revTPSS gives WMoAl₂ (Pmmm, #47) an electronic density of states near the Fermi level (within about 0.2 eV) of 0.616 states/eV per atom.
r2SCAN meta-GGA predicts that ZrCu2Ni2Ga (Imm2) has an electronic density of states near the Fermi level (within about 0.4 eV) of 0.561 states/eV per atom and a highest Γ-point phonon frequency of the simulation cell of 366.8 1/cm.
TASK gives Ba₂CdTeO₆ (R3̄, #148) (remark: doubtful) a hole effective mass (harmonic mean over directions) of 1.590 m_e.
PBEsol0 predicts that Li₂Cd₂PAs (R3m, #160) has a theoretical Eg^dir of 1.511 eV.
DFT (PBEsol) gives YRhAl₅ (P4/mmm, #123) a resistivity ρ at 300 K of 10.8 μΩ-cm.
rev-vdW-DF2 predicts that Na2AgP (Cmcm) (remark: doubtful) has an electron effective mass m* of 0.26 m_e.
r2SCAN-L gives Ta₂Se₃ (P2₁/m, #11) an electronic density of states near the Fermi level (within about 0.2 eV) of 0.421 states/eV per atom.
DFT-LDA gives HgZnSe₂ (Pmc2₁, #26) a B0 of 63 GPa.
DFT (PBEsol) predicts that HfV₂SiC₄ (P3m1, #156) has a formation energy from the elements of 0.06 eV per atom.
LDA (VWN) gives CdSnS₂ (Amm2, #38) an electronic density of states near the Fermi level (within about 0.2 eV) of 0.239 states/eV per atom and a mean Fermi speed of 3.881 10⁵ m/s.
DFT (PBEsol) gives TaWGeSi₃ (P4mm, #99) (remark: without LO-TO splitting) a maximum zone-center phonon frequency (no LO-TO splitting) of 385 1/cm.
rev-vdW-DF2 gives IrRhPt₄Al₄ (C2/m, #12) (remark: doubtful: it includes the strain energy of another functional's geometry) an enthalpy of mixing ΔH_mix from the P3̄m1 end members RhPt₂Al₂ and IrPt₂Al₂ of 0.092 meV/atom.
r2SCAN meta-GGA gives AuSnSb₂ (Cmmm, #65) (pressure: 0.5 GPa) a mean Fermi speed of 9.715 10⁵ m/s.
HSE06 hybrid DFT gives In₄GaP₅ (I4̄, #82) ([100] axis strained uniaxially by -3%) a unit cell dimension c of 5.883 Å, a density ρ of 4.679 g/cm³, an average nearest-neighbor distance ⟨dNN⟩ of 2.455 Å, a minimum first-shell coordination distance d_min of Ga of 2.372 Å, a longest Ga–X distance (X = first-shell neighbor) of 2.380 Å and a strain averaged over the two transverse directions of 0.989 %.
SevenNet-l3i5 (machine-learned potential) predicts that In2Al2Sb3As (P-4m2) has a B0 of 45 GPa.
HSE06 hybrid DFT gives CsBaSb (P4/nmm, #129) a volume per atom of 53.4 Å3/atom.
DFT (PBEsol) predicts that Fe₄Ag₅ (I4/mmm, #139) has a polycrystalline shear wave velocity of 2.144 km s⁻¹ and a Debye temperature from elastic constants of 293.8 K.
MACE-MPA-0 (machine-learned potential) gives Au₄AgIn (C2/m, #12) a volume per atom of 18.7 Å3/atom.
rMS-RPBEl gives Mg₆Ag₂Pd (P3̄m1, #164) an electronic density of states near the Fermi level (within about 0.2 eV) of 0.308 states/eV per atom.
PET-MAD-S 1.6 (machine-learned potential) predicts that antifluorite Mg₂Si (remark: without LO-TO splitting) has a maximum zone-center phonon frequency (no LO-TO splitting) of 283 1/cm. In the lab, Mg2Si (Fm-3m) shows a highest zone-centre phonon of 266.9 cm⁻¹ (300 K, infrared-active TO mode).
DFT (PBEsol) predicts that InGaScAsS₃ (Cm, #8) has a formation energy from the elements of -0.77 eV per atom.
DFT (PBEsol) predicts that Ga₂SeTe₂ (Imm2, #44) (+1% biaxial strain parallel to (001)) (remark: without LO-TO splitting) has a maximum zone-center phonon frequency (no LO-TO splitting) of 258 1/cm.
optB88-vdW predicts that HfRu₂B₂ (I4/mmm, #139) has a volume per atom of 12.2 Å3/atom.
DD-r2SCANH predicts that Mg₂In₂O₅ (R3m, #160) ([0001] axis strained uniaxially by +1.5%) has a theoretical Eg^dir of 4.360 eV.
PET-MAD-S 1.6 (machine-learned potential) gives Pd₂Ag₂Al (I4/mmm, #139) a formation energy from the elements of -0.49 eV per atom.
r2SCAN+D3(BJ) gives LuCuOS (Cmme, #67) a volume per atom of 15.2 Å3/atom.
PET-OMat-S (machine-learned potential) predicts that MgCdZnTe₃ (Cm, #8) has a volume per atom of 33.5 Å3/atom.
PBEsol+DMFT gives Ti2GaP (R-3m) a largest screened d-shell local moment in the paramagnetic phase of 0.107 μB, a maximum short-time (τ = 0) d-shell moment of 1.609 μB and a quasiparticle mass enhancement factor m*/mb of 1.155.
r2SCAN0 predicts that Sr2ZnBi2 (Cmc21) has a theoretical Eg^dir of 1.161 eV.
PET-OMAD-S+D3(BJ) (machine-learned potential) gives La₅YO₉ (P3m1, #156) (remark: doubtful: it relaxed to a cell whose proportions differ from the given one's by over 8%; without LO-TO splitting) a maximum zone-center phonon frequency (no LO-TO splitting) of 511 1/cm.
rigid-ion Morse (force field) predicts that ilmenite-type MgTiO₃ (+3% equibiaxial strain in (112̄0), other strain components zero) has a strain-induced change in total energy of 20.13 meV/atom and an average in-plane stress (tensile positive) of 9.349 GPa.
HSE06 hybrid DFT gives ScLa2Y (I-4m2) a formation energy from the elements of 0.09 eV per atom.